According to r²SCAN+U+rVV10, Fe(NH3)2C2O4 in C2/c has an average volume per atom of 10.2 A^3/atom. Experiment gives it a volume of 10.59 Å³/atom (293 K, diffraction). At the DFT-r2SCAN level, Re1 Sc2 Si2 in P4/mbm shows a volume-normalised absorption cross-section of a small spherical particle in water over 400–700 nm of 14 μm²/μm³ and a volume-normalised absorption cross-section of a small spherical particle in water over 700–1350 nm of 5.0 μm²/μm³. At the DFT-r2SCAN level, As1 Co1 Ta2 in P21/m shows a magnetisation μ_0M of 0.14 T and a spin polarization P at the Fermi energy of 16 %. At the DFT-r2SCAN level, Mo5Pt3 in Cmmm shows a color coordinate L* of 84, a CIELAB a* (+ red, − green) of 0.00, a CIELAB b* (+ yellow, − blue) of 2 and a C* value in CIELAB color space of 2. At the DFT-r2SCAN level, YF3 in P63/mmc (remark: elastically unstable) shows an elastic stiffness C11 of 149 GPa, an elastic stiffness C12 of 196 GPa, an elastic stiffness C13 of 70.6 GPa, an elastic stiffness C33 of 315 GPa and an elastic stiffness C44 of 33.9 GPa. At the r²SCAN shifted to the HSE06 gap level, Na2S4O6·2H2O in C2 shows a n(0) of 1.68, a high-frequency dielectric constant ε_∞ of 2.81, a refractive index at a wavelength of 589 nm of 1.70, a birefringence in the long-wavelength limit of 0.150, a double refraction for 589 nm light of 0.168 and an Abbe number (ν_d) of 34. According to r²SCAN+rVV10 shifted to the HSE06 gap, Cl4 Hg1 Pb1 in C2/c has a refractive index along the b axis at 589 nm of 2.10, a real part of the refractive index at 589 nm with the electric field 8° off the a axis of 2.10 and a refractive index (589 nm, nearly ⊥ ab plane) of 2.19. At the DFT-r2SCAN level, Ba2Sn(OH)8 in P21/c shows a V_zz at the Ba nucleus of -9.76 ×10²¹ V/m², an asymmetry parameter η of the Ba EFG tensor of 0.64, an absolute value of the nuclear quadrupole coupling constant of barium of 55.7 MHz, a highest zero-field quadrupole resonance frequency of the Ba nuclei of 29.7 MHz, a V_zz at the Sn nucleus of -4.72 ×10²¹ V/m² and an asymmetry parameter η of the Sn EFG tensor of 0.78. According to DFT-r2SCAN, La2IrAg in Pnma has a density of states at the Fermi level with spin-orbit coupling of 0.77 per eV per atom. According to DFT-r2SCAN, the 193Ir Mössbauer spectrum of Hf2IrGe2 in C2/m has a δ(Ir) relative to metallic Ir of 0.75 mm/s. At the DFT-r2SCAN level, Ir4 La3 Zr7 in C2/m shows an Ir 5d electron count per atom (filled states) of 7.9 and a mean energy of the filled iridium 5d states measured from the Fermi level of -3.08 eV. At the r²SCAN+rVV10 shifted to the HSE06 gap level, Ba2 Br1 O2 S1 Sb1 in P21/m shows a real part of the refractive index at 589 nm with the electric field 31° off the a axis of 2.01, a refractive index along the b axis at 589 nm of 2.08 and a refractive index n for 589 nm light polarised at 34° to the c axis of 2.22.